Calculated properties

When TaRuIrCo [Pmmm] is calculated with DFT (r2SCAN), the a-axis length is 3.768 angstrom, the unit-cell parameter b is 3.803 angstrom, the lattice parameter c is 3.854 angstrom, the crystallographic density D_x is 16.03 g/cm^3, the avg. NN distance r_NN is 2.677 angstrom and the minimum first-shell distance around Ru is 2.677 angstrom.
When orthorhombic ZnSnN2 [Pna21] is calculated with DFT (PBE), the a-axis length is 5.906 angstrom, the unit-cell parameter b is 6.805 angstrom, the lattice parameter c is 5.536 angstrom, the crystallographic density D_x is 6.332 g/cm^3 and the avg. NN distance r_NN is 2.071 angstrom. As measured, ZnSnN2 (Pna21) has a = 5.954 Å (film, synchrotron XRD, on the paper's own axes).
When CaCrO3 [Pnma] is calculated with PBE+U, the a-axis length is 5.470 angstrom, the unit-cell parameter b is 7.527 angstrom and the lattice parameter c is 5.313 angstrom. As measured, it has a = 5.318 Å (295 K, synchrotron powder XRD, on the paper's own axes).
When Si5C3 [R3m] (at 3 GPa) is calculated with PBE+D3(BJ), the a-axis length is 2.700 angstrom, the lattice parameter c is 42.01 angstrom, the crystallographic density D_x is 3.315 g/cm^3, the avg. NN distance r_NN is 1.871 angstrom, the minimum first-shell distance around Si is 1.758 angstrom and the maximum first-shell bond length around silicon is 2.751 angstrom.
We ran DFT (r2SCAN) on WMo2Al [Ama2] (+1.2% uniaxial strain along [001]) and found that its a-axis length is 4.924 angstrom, its unit-cell parameter b is 6.997 angstrom, its lattice parameter c is 7.113 angstrom, its crystallographic density D_x is 10.91 g/cm^3, its avg. NN distance r_NN is 2.550 angstrom and its minimum first-shell distance around Al is 2.757 angstrom.
We ran DFT (PBE) on HgZnSTe [R3m] and found that its a-axis length is 4.259 angstrom, its lattice parameter c is 42.87 angstrom, its crystallographic density D_x is 6.298 g/cm^3, its avg. NN distance r_NN is 2.570 angstrom, its minimum first-shell distance around Te is 2.666 angstrom and its maximum first-shell bond length around tellurium is 2.805 angstrom.
When ScIn2GaN4 [Cm] (at 7.5 GPa) is calculated with DFT (PBEsol), the a-axis length is 12.33 angstrom, the unit-cell parameter b is 3.376 angstrom, the lattice parameter c is 5.848 angstrom, the crystallographic density D_x is 6.177 g/cm^3 and the avg. NN distance r_NN is 2.007 angstrom.
When ScAuGe [P63mc] is calculated with DFT (PBEsol), the a-axis length is 4.310 angstrom, the lattice parameter c is 6.785 angstrom, the crystallographic density D_x is 9.570 g/cm^3 and the avg. NN distance r_NN is 2.659 angstrom. Experiment gives it a = 4.308 Å (Guinier powder X-ray diffraction).
We ran DFT (r2SCAN) on BaHgPb [C2/m] (+4.5% biaxial strain in the (001) plane) and found that its a-axis length is 12.77 angstrom, its unit-cell parameter b is 5.568 angstrom, its lattice parameter c is 8.729 angstrom, its crystallographic density D_x is 8.443 g/cm^3, its avg. NN distance r_NN is 3.229 angstrom and its minimum first-shell distance around Pb is 3.136 angstrom.
When K2TaNbO6 [R3m] (+0.75% biaxial strain in the (0001) plane) is calculated with DFT (PBE), the a-axis length is 5.758 angstrom, the lattice parameter c is 13.99 angstrom, the crystallographic density D_x is 5.558 g/cm^3, the avg. NN distance r_NN is 2.096 angstrom, the minimum first-shell distance around O is 1.920 angstrom and the maximum first-shell bond length around oxygen is 2.147 angstrom.
When MgCo2O3 [P3m1] (at 16 GPa) is calculated with DFT (PBEsol), the a-axis length is 3.120 angstrom, the lattice parameter c is 7.174 angstrom, the crystallographic density D_x is 5.220 g/cm^3 and the avg. NN distance r_NN is 1.861 angstrom.
We ran DFT (PBE) on Li2PdIn [F-43m] (-1% uniaxial strain along [111]) and found that its a-axis length is 6.397 angstrom, its crystallographic density D_x is 5.965 g/cm^3, its avg. NN distance r_NN is 2.741 angstrom, its minimum first-shell distance around Pd is 2.737 angstrom, its maximum first-shell bond length around palladium is 2.781 angstrom and its average strain perpendicular to the loading direction is 0.247 %.